Calculated properties

TaWCo6 in Pmm2 (+2% biaxial strain in the (001) plane, other dimensions held) was studied in DFT (PBEsol), where its average DOS within approximately ±0.2 eV of the Fermi level equals 0.954 states/eV per atom, its degree of spin polarisation around E_F equals -9.14 %, its largest local spin magnetic moment μ_spin equals 0.713 μB, its strain energy equals 17.42 meV atom⁻¹ and its average of the two in-plane principal stresses (tension taken as positive) equals 11.69 GPa. Within WC, CaPb4Te2Se3 in Cm is found to have a calculated E_g (direct) of 1.038 eV. Within DFT-LDA, Sr2SiPtO6 in I4/m (remark: doubtful: it includes the strain energy of another functional's geometry) is found to have a heat of formation of -2.5 eV atom⁻¹. Within DFT (PBEsol), PdPtNiSi3 in Pmm2 is found to have a wavenumber of the lowest-lying optical phonon at the Brillouin zone centre (negative if imaginary) of 43.16 cm⁻¹. MnCo in Pm-3m was studied in DFT (PBEsol), where its unit cell dimension a equals 2.809 angstrom, its crystallographic density D_x equals 8.533 g/cm³, its mean NN distance equals 2.433 angstrom and its smallest separation between any cobalt atom and another atom equals 2.433 angstrom. Sc4RhCu3 in P4/mmm was studied in PBEsol+DMFT, where its calculated energy band gap equals 0.0 eV. YAgSe2 in C2/m (+3% biaxial strain in the (100) plane) was studied in GLLB-SC, where its hole conductivity effective mass (directional harmonic mean) equals 0.778 mₑ. Nb3Ru4Sn in R-3m was studied in PET-MAD-S 1.6 (machine-learned potential) (remark: doubtful: the cell is unstable against strain in DFT), where its K_0 equals 183 GPa. Within evGW0@PBEsol, Pb2SeTe in Pmn21 is found to have a calculated E_g (direct) of 0.866 eV. As measured, PbSe0.5Te0.5 (alloy, Fm-3m) has a band gap of 0.3 eV (300 K, optical gap). Within r2SCAN meta-GGA, Bi2Te3O10 in C2/c (under biaxial strain of -2.25% in the (001) plane, other dimensions fixed) is found to have a mean NN distance of 1.907 angstrom, a shortest center-to-vertex distance in the Bi coordination polyhedron of 2.204 angstrom and a d_max from Bi to its first coordination shell of 2.530 angstrom. Within r2SCAN meta-GGA, ZnBeSeTe in P3m1 is found to have an average volume per atom of 23 Å³ per atom. Within MS-PBEl, AlInCr2O8 in P-3m1 is found to have a heat of formation of -1.7 eV atom⁻¹.